First-principles data

HSE06@PBE predicts that NaBiSSe in R3m has a calculated lowest direct bandgap of 2.053 eV. PET-OMat-S (machine-learned potential) gives Fe6Co6PtNi in P4mm a bulk modulus K of 173 GPa. PBE+U gives Ba4FeVO8 in Cmmm a calculated k-mesh bandgap (can be wider than the actual bandgap, values under 0.1 eV given as 0) of 1.47 eV. PBE gives a freestanding sheet of Hf2ZrSe6 a hole effective mass (harmonic mean over directions) of 0.153 m_e. rev-vdW-DF2 predicts that YLi3 in Fm-3m has a D(E) averaged from about 0.2 eV below to about 0.2 eV above EF of 1.147 states/eV per atom, an average vF of 2.925 10⁵ m/s, an elastic modulus C11 of 20.60 GPa, an elastic modulus C12 of 22.64 GPa and an elastic modulus C44 of 4.82 GPa. PBE gives V2Se5 in Cmmm a calculated density of 4.525 g/cm3, a nearest-neighbor distance averaged over all atoms of 2.405 Å, a cell length a of 4.912 Å, a unit-cell edge length b of 15.54 Å, a lattice constant c of 4.777 Å and an average distance from the Se site to its 2 nearest neighbors of 2.430 Å. PBE gives a freestanding sheet of vanadium disulfide (VS2) (uniaxially strained by -0.75% along a shortest lattice vector) (remark: doubtful: so small a gap may close between the k-points) a calculated bandgap of 0.04 eV. PBE predicts that Ca2BiTaO6 in I4/m has a hole effective mass (harmonic mean over directions) of 0.466 m_e. rSCAN predicts that InGaSb2 in P3m1 (biaxially strained by +2% in the (0001) plane) has an E(ε) − E(0) of 7.653 meV/atom and a mean biaxial stress (tension positive) of 1.930 GPa. PBEsol gives SbO2F in P42/mmc an enthalpy of formation of -1.44 eV per atom. PBEsol predicts that CsGeI2Br in Pmmm (-1.6% biaxial strain in the (001) plane) has a cell volume per atom of 36.8 Å3/atom. PBEsol gives a sheet of Hg2Ga2SSe3 an enthalpy of formation of -0.15 eV per atom. PBE predicts that GaNbTe2 in P-3m1 (fixed ScNbTe2 cell) has a D(E) averaged from about 0.2 eV below to about 0.2 eV above EF of 0.399 states/eV per atom and an average vF of 3.925 10⁵ m/s. r²SCAN gives W4Mo2Ir3Ag3 in Pm (biaxially strained by -3% in the (001) plane) a cell length a of 4.795 Å, a unit-cell edge length b of 4.373 Å, a lattice constant c of 8.592 Å, a calculated density of 16.84 g/cm3, a nearest-neighbor distance averaged over all atoms of 2.693 Å and a shortest bond length from Ag to its first coordination sphere of 2.702 Å. HSE06 gives Ba2ScNbO6 in P4/mmm a calculated lowest direct bandgap of 1.888 eV. MACE-MPA-0 (machine-learned potential) predicts that VZr4Ti3Si8 in Pm has a bulk modulus K of 147 GPa. PBE predicts that a freestanding sheet of tin monosulfide (SnS) (in-plane strain: +3%, biaxial) has an E(ε) − E(0) of 8.791 meV/atom and a mean normal membrane stress (tension positive) of 1.110 N/m. MACE-MPA-0+D3(BJ) (machine-learned potential) gives lanthanum aluminate (LaAlO3) in Imma (+2% [001] uniaxial strain) an E(ε) − E(0) of 4.226 meV/atom and a uniaxial stress (+ tensile, − compressive) of 6.155 GPa. PBEsol predicts that L12 FeNi3 has a lowest zone-center optical phonon frequency (negative if imaginary) of 210.6 cm^-1. LDA gives La2Ag4ZnGa in R-3m an enthalpy of formation of -0.21 eV per atom. Measurements on unstrained Te (P3121) find a volume of 33.94 Å³/atom (diffraction). r²SCAN+rVV10 predicts that trigonal tellurium in P3221 (biaxially strained by -2.25% in the (0001) plane) has a cell volume per atom of 33.3 Å3/atom. r²SCAN predicts that Na4Ti3NiO8 in R-3m has a maximum spin magnetic moment on a single atom of 1.650 μB. MACE-MPA-0 (machine-learned potential) gives Hf2ZrNbO8 in Amm2 (remark: without LO-TO splitting) a highest Γ-point phonon frequency of 660 cm^-1. r²SCAN predicts that VSi in Amm2 (-1% [001] uniaxial strain) has a D(E) averaged from about 0.2 eV below to about 0.2 eV above EF of 0.508 states/eV per atom and an average vF of 4.676 10⁵ m/s.